According to DFT-r2SCAN, silver tin fluoride (AgSnF<sub>6</sub>) in P-1, #2 ((001) in-plane biaxial strain of +3%) has a lattice parameter c of 5.627 Å, a ρ of 4.653 g/cc, an average nearest-neighbour interatomic distance of 1.991 Å, a shortest center-to-vertex distance in the Sn coordination polyhedron of 1.934 Å, a longest Sn bond length in the first coordination shell of 2.002 Å and a strain along the (001) plane normal of -2.180 %. In experiments on AgSnF6 (P-1), a = 5.204, b = 5.253, c = 5.632 Å (powder, on the paper's own axes).
According to DFT-r2SCAN, In3AlAs4 in R3m (+0.8% uniaxial strain along [11-20]) has a lattice parameter c of 41.56 Å, a ρ of 5.137 g/cc, an average nearest-neighbour interatomic distance of 2.569 Å, a shortest center-to-vertex distance in the In coordination polyhedron of 2.619 Å, a longest In bond length in the first coordination shell of 2.656 Å and an average Poisson strain of -0.213 %.